DFT results

tetragonal RhSn2 (space group I4/mcm, tetragonal)
functional: r2SCAN+D3(BJ)
V/N: 19.4 A^3/atom
experimental value: volume 19.25 Å³/atom (diffraction)

tetragonal potassium tungstate (K2WO4) (space group I-42m, tetragonal)
functional: MACE-MPA-0 (machine-learned potential)
remark: without LO-TO splitting
maximum zone-center phonon frequency (no LO-TO splitting): 849 cm⁻¹
experimental value: K2WO4 (C2/m): highest zone-centre phonon 927 cm⁻¹ (powder, Raman spectroscopy)

SrScF5 (space group P-1), on the lattice of SrAuF5
functional: HISS
computed smallest valence-to-conduction band gap at the same k-point: 7.241 eV

tetragonal La2NiZnC (space group P4/mmm, tetragonal)
functional: r2SCAN+rVV10
electronic DOS in a window of about ±0.2 eV centered on the Fermi energy: 0.801 states/eV per atom

tetragonal Mg2NbZn3 (space group P4/mmm, tetragonal)
functional: DFT-PBEsol
remark: without LO-TO splitting
maximum zone-center phonon frequency (no LO-TO splitting): 243 cm⁻¹

rhombohedral Nb2Mn3Sn (space group R-3m, rhombohedral)
functional: DFT (LDA)
remark: doubtful: it includes the strain energy of another functional's geometry
ΔEf: 0.13 eV per atom

hexagonal yttrium disilicide, applied [0001]–[1-100] shear of +3.6%
functional: DFT-r2SCAN
average nearest-neighbour interatomic distance: 2.579 Å
shortest Y nearest-neighbour distance: 3.031 Å
longest center-to-vertex distance in the Y coordination polyhedron: 3.140 Å

rhombohedral CdZn3SeTe3 (space group R3m, rhombohedral)
functional: r2SCAN+D4
computed smallest valence-to-conduction band gap at the same k-point: 1.406 eV